With DFT-PBE, we obtain for a (100)-oriented LiBGeO4 surface (No. 82) (11.3 Å film) an electron affinity (EA) of 3.62 eV.
Calculations on a (010)-oriented TiGeO4 surface (No. 65) (9.6 Å film) with PW91 (remark: doubtful: it includes the strain energy of another functional's geometry) yield a surface formation energy of 0.98 J/m2.
Calculations on Sn3Si2CGe4 (No. 44) with PET-OMat-S (machine-learned potential) yield a Hill-averaged shear modulus GH of 39.02 GPa, an isotropic Young's modulus in the Voigt–Reuss–Hill (VRH) scheme of 96.80 GPa, a largest normal-mode wavenumber at the simulation cell's Brillouin-zone center of 715.3 cm-1 and an alloy formation enthalpy from the Imm2 parent compounds Si5CGe4 and Sn5CGe4 of -15.81 meV per atom.
Calculations on a sheet of PbSnO2Cl2 (Pc) (2 layers) with rev-vdW-DF2 yield an E_vac − E_VBM of 7.17 eV.
Calculations on InGa2As3 (indium gallium arsenide) (No. 36) with DFT-PBEsol yield an atomic volume of 24.4 Å³/atom.
With DFT-PBEsol, we obtain for the (010) face of PtPdSi2 (platinum palladium silicide) (No. 11) (5.3 Å film) a DOS near EF (about ±0.2 eV) of 0.408 states/eV per atom.
Calculations on a two-dimensional (2D) nanosheet of WSSe (No. 8) (2 layers) with optB88-vdW (remark: doubtful) yield an E_vac − E_VBM of 5.25 eV.
With vdW-DF-cx, we obtain for a two-dimensional (2D) nanosheet of Sn2AsBr (No. 31) (2 layers) a calculated electronic band gap of 0.40 eV.
Calculations on ordered BiAl0.5Ga0.5O3 (No. 146) with DFT-PBE yield a polycrystalline longitudinal elastic wave velocity vl of 4.553 km s⁻¹, a S-wave velocity of the polycrystalline material of 2.391 km s⁻¹ and a Debye temperature from elastic wave velocities of 347.5 K.
Experiment gives bulk Cd (P63/mmc) a band gap of 0 eV (a metal, no gap). Calculations on a (0001)-oriented hcp elemental cadmium surface (22.6 Å film) with PBEsol+SOC yield a calculated electronic band gap of 0.00 eV.
Calculations on CSi3 (R3m) with DFT-PBE yield a DOS near EF (about ±0.2 eV) of 0.227 states/eV per atom and an average Fermi velocity of 8.108 10⁵ m/s.
Calculations on a (010)-oriented AlGaInBSb4 surface (No. 8) (8.5 Å film) with PET-MAD-S 1.6 (machine-learned potential) yield a surface formation energy of 0.42 J/m2.